ZnPb4Se2Te3 [I4mm, tetragonal] by PET-OMat-S (machine-learned potential) -> cell volume per atom 31.6 Å^3/atom
Al2SbAs [R-3m] by DFT-PBEsol -> cell volume per atom 26.8 Å^3/atom
RbCaH3 [Pm-3m], +1.6% biaxial strain in the (001) plane by DFT-PBEsol -> cell volume per atom 18.4 Å^3/atom; vs experiment: unstrained RbCaH3 (Pm-3m): volume 18.80 Å³/atom (diffraction)
ZnIr2Co [P4mm, tetragonal] by DFT-r2SCAN (remark: doubtful) -> cell volume per atom 13.2 Å^3/atom
MoAu5 [P-62m], +2% biaxial strain in the (0001) plane by MACE-MPA-0 (machine-learned potential) -> cell volume per atom 17.9 Å^3/atom
Sr2AsCl [R-3m, rhombohedral] by SevenNet-l3i5 (machine-learned potential) -> cell volume per atom 31.9 Å^3/atom
PtScNS [P4/mmm, tetragonal] by revTPSS -> cell volume per atom 14.3 Å^3/atom
Al3Ni3Ru2Si2 [Amm2, orthorhombic], ε_biax = +3% in the (001) plane by DFT-PBEsol -> cell volume per atom 12.4 Å^3/atom
InZn2Sb2 [I4/mmm, tetragonal], ε_biax = -1.2% in the (110) plane by r²SCAN+SOC -> cell volume per atom 25.2 Å^3/atom
PbSi5 [Fmm2, orthorhombic], at 0.5 GPa by DFT-r2SCAN -> cell volume per atom 24.0 Å^3/atom
SnZrHf2S8 [P-1, triclinic], C2/m ordered phase by rev-vdW-DF2 -> cell volume per atom 22.5 Å^3/atom
Ti2RuCu [P4/mmm, tetragonal] by PET-OMat-S (machine-learned potential) -> cell volume per atom 14.6 Å^3/atom
TiZr3Se4 [Fdd2, orthorhombic], ε_biax = -2.4% in the (100) plane by PET-OMAD-S (machine-learned potential) -> cell volume per atom 18.2 Å^3/atom
NiCo2Nb3Si3 [P3m1, trigonal], +2% axial strain in the [0001] direction by DFT-r2SCAN -> cell volume per atom 15.2 Å^3/atom
VW2S3Se3 [Cm, monoclinic] by rev-vdW-DF2 -> cell volume per atom 19.0 Å^3/atom
CuLi3Ir8Ge4 [I4/mmm, tetragonal] by DFT-PBEsol -> cell volume per atom 13.0 Å^3/atom
Ni4Y3Ge4 [Immm, orthorhombic] by HISS -> cell volume per atom 16.5 Å^3/atom
Si5CSn4 [R3m] by PET-OMat-S (machine-learned potential) -> cell volume per atom 24.0 Å^3/atom
Co6Ti4ScMg [I4/mmm, tetragonal], at 5 GPa by CHGNet 0.3.0 (machine-learned potential) -> cell volume per atom 13.2 Å^3/atom
Zn5Be2S7 [R3m, rhombohedral], ε_biax = +3% in the (0001) plane by DFT-HSE06 -> cell volume per atom 19.2 Å^3/atom
C2H10N2O5 [P21212], at 2 GPa by HSE06+D3(BJ) -> cell volume per atom 7.5 Å^3/atom; vs experiment: C2H10N2O5 (P21212) at ambient pressure: volume 8.30 Å³/atom (diffraction)
Pd8Y3La3 [R3, rhombohedral] by DFT-PBEsol -> cell volume per atom 21.2 Å^3/atom
ZrMn6GaPb5 [P-6m2] by SevenNet-0 (machine-learned potential) (remark: not the ground state) -> cell volume per atom 18.8 Å^3/atom
TaNi4Al5 [P4/mmm], +1% biaxial strain in the (001) plane by DFT-PBEsol -> cell volume per atom 12.7 Å^3/atom
iron platinum [Amm2, orthorhombic] by PET-OMat-S (machine-learned potential) -> cell volume per atom 14.1 Å^3/atom; vs experiment: FePt (P4/mmm): volume 13.70 Å³/atom (diffraction)
CoTaSc2 [Imm2, orthorhombic] by OFR2 -> cell volume per atom 17.9 Å^3/atom
Cd4AgAl3 [P4/mmm] by vdW-DF3-opt1 -> cell volume per atom 19.1 Å^3/atom
CdNi5P [P4/mmm, tetragonal] by SevenNet-l3i5 (machine-learned potential) -> cell volume per atom 12.5 Å^3/atom
InScY2N [P4/mmm, tetragonal] by PET-OMat-S (machine-learned potential) -> cell volume per atom 20.9 Å^3/atom
germanium carbide [R-3m, rhombohedral] by GFN1-xTB (tight binding) -> cell volume per atom 12.9 Å^3/atom
holmium monoselenide [I4/mmm, tetragonal], +2% axial strain in the [100] direction by PET-OMat-S (machine-learned potential) -> cell volume per atom 23.5 Å^3/atom; vs experiment: unstrained HoSe (Fm-3m): volume 22.74 Å³/atom (diffraction)
ZnAuAgSiS4 [I-4, tetragonal] by WC -> cell volume per atom 20.2 Å^3/atom